First-principles data

[N12] TaMo3Ru10Co2 (I4/mmm, no. 139): volume per atom = 13.6 Å3/atom
[PET-OMat-S (machine-learned potential)] Cu5Ge (R32), -0.75% uniaxial strain along [11-20]: volume per atom = 12.4 Å3/atom
[PET-MAD-S 1.6 (machine-learned potential)] Sn (Cmcm, no. 63), under biaxial strain of +3% in the (001) plane: volume per atom = 39.8 Å3/atom [expt.: unstrained Sn (I41/amd): volume = 27.05 Å³/atom (diffraction)]
[r2SCAN meta-GGA] Li2CaZrAs4 (P4mm, no. 99): volume per atom = 19.1 Å3/atom
[r²SCAN+D3(BJ)] C6H10S6 (C2, no. 5), P = 6 GPa: volume per atom = 10.3 Å3/atom
[PET-MAD-S 1.6 (machine-learned potential)] ZrTiSi2 (Pmm2), at 9 GPa: volume per atom = 15.4 Å3/atom
[r2SCAN meta-GGA] WCo2Ni (P4/mmm, no. 123), +1.2% uniaxial deformation along [001]: volume per atom = 11.4 Å3/atom
[vdW-DF] LuPo (Fm-3m, no. 225): volume per atom = 32.5 Å3/atom [expt.: volume = 29.20 Å³/atom (diffraction)]
[rVV10] C2As2F12N2Te4 (P21/c), at 8 GPa: volume per atom = 14.7 Å3/atom
[MS-B86bl] Mo4W5 (P-3m1, no. 164): volume per atom = 15.7 Å3/atom
[HSE12s] CrMoAs2 (Pmc2_1, no. 26), P = 12 GPa: volume per atom = 13.9 Å3/atom
[r2SCAN meta-GGA] rutile SnO2 (P4_2/mnm, no. 136), -0.8% uniaxial deformation along [110]: volume per atom = 12.0 Å3/atom [expt.: unstrained SnO2 (P42/mnm): volume = 11.92 Å³/atom (diffraction)]
[r2SCAN meta-GGA] In4Al2P5As (P3m1, no. 156), under biaxial strain of +0.8% in the (0001) plane: volume per atom = 24.6 Å3/atom
[DFT-LDA] ordered Ca0.5Ba0.5PTe1.5Se1.5 (P1, no. 1) (remark: doubtful: it relaxed to a cell whose proportions differ from the given one's by over 8%): volume per atom = 28.1 Å3/atom
[DFT-LDA] ordered PbZr0.5Ti0.5O3 (P4/mmm, no. 123): volume per atom = 12.8 Å3/atom
[DFT-LDA] SbSO (I4/mmm): volume per atom = 16.9 Å3/atom
[r2SCAN meta-GGA] PtMoO4 (Pnc2, no. 30): volume per atom = 11.7 Å3/atom
[HSE06 hybrid DFT] Zr2TiCu3 (P4/mmm): volume per atom = 16.6 Å3/atom
[r2SCAN meta-GGA] ordered Mg0.4Zn0.6Te (Imm2, no. 44): volume per atom = 30.5 Å3/atom
[DFT (PBEsol)] Ag2CuPS4 (C2, no. 5): volume per atom = 19.2 Å3/atom
[DFT (PBEsol)] NiV2O6 (Cmmm, no. 65) (remark: doubtful): volume per atom = 9.4 Å3/atom [expt.: NiV2O6 (P-1): volume = 10.88 Å³/atom (diffraction)]
[DFT (PBEsol)] Mg2Sc2Pt3 (R-3m): volume per atom = 18.2 Å3/atom
[DFT (PBEsol)] ordered Sn0.5Ge0.5Pb2 (Cm, no. 8), -2% uniaxial deformation along [010]: volume per atom = 36.5 Å3/atom
[r2SCAN meta-GGA] SnPtS4 (Pma2, no. 28): volume per atom = 22.1 Å3/atom
[PET-OMat-S (machine-learned potential)] IrNiSi (P4/nmm, no. 129): volume per atom = 12.6 Å3/atom
[HSE06 hybrid DFT] NbMo5 (Cmmm, no. 65): volume per atom = 15.8 Å3/atom
[HSE03] HfZr3SiC2 (Cmcm): volume per atom = 15.9 Å3/atom
[HSE06 hybrid DFT] LuAuPd4 (F-43m, no. 216): volume per atom = 17.1 Å3/atom
[PBEsol+D3] BaMgSbH (P4/nmm, no. 129): volume per atom = 23.9 Å3/atom
[r2SCAN meta-GGA] Sr2ScTaO6 (P4/mmm, no. 123), +1.5% uniaxial deformation along [001]: volume per atom = 13.5 Å3/atom
[r2SCAN meta-GGA] YHfNi2 (P4/mmm, no. 123): volume per atom = 17.4 Å3/atom
[rev-vdW-DF2] Ti2SnMoS8 (Pmm2, no. 25): volume per atom = 19.8 Å3/atom